compound; space group; case; observed; method; remark; volume per atom [Å^3/atom]
TiW2NbC4; Pmm2; at 10 GPa; -; SevenNet-l3i5 (machine-learned potential); -; 10
orthorhombic Au (gold); Cmcm; -; Au (Fm-3m): volume = 16.96 Å³/atom (diffraction); EAM (force field); doubtful; 17
sulvanite NbCu3Te4; -; -; -; DFT-LDA; -; 24
Cu5NiSn2; Amm2; -1% biaxial strain in the (010) plane; -; r2SCAN meta-GGA; -; 14
trigonal Al2Ga; P-3m1; -; -; GGA-PBE; -; 17
trigonal GaTaO4 (gallium tantalate); P3121; -; -; MACE-MPA-0 (machine-learned potential); -; 18
C15 CaAl2; Fd-3m; -; volume = 21.49 Å³/atom (diffraction); PET-OMAD-S (machine-learned potential); -; 21
trigonal Al2ScN3; P3m1; -; -; PET-OMat-S (machine-learned potential); -; 12
cubic rubidium fluosilicate; Fm-3m; +0.5% strain applied along the [001] axis; -; r2SCAN meta-GGA; -; 17
trigonal SnHfSSe3; P3m1; under biaxial strain of +2% in the (0001) plane; -; MACE-MPA-0+D3(BJ) (machine-learned potential); -; 26
perovskite-type Sc3BIn; -; -; volume = 18.96 Å³/atom (diffraction); revTPSS; -; 20
rhombohedral GaBSb2; R3m; -; -; GGA-PBEsol; -; 23
trigonal Cs2TiF6 (caesium hexafluorotitanate); P-3m1; +1.2% strain applied along the [1-100] axis; unstrained Cs2TiF6 (P-3m1): volume = 18.59 Å³/atom (295 K, diffraction); GGA-PBEsol; -; 18
trigonal ZnS (zinc(II) sulfide); P3m1; +0.8% strain applied along the [1-100] axis; unstrained ZnS (8-layer polytype, P63mc): volume = 19.71 Å³/atom (diffraction); GGA-PBEsol; -; 19
tetragonal ordered Hf0.75Zr0.25O2; I-42m; -; -; r2SCAN+rVV10; -; 11
In2PSb; P-4m2; -; -; DFT-LDA; -; 29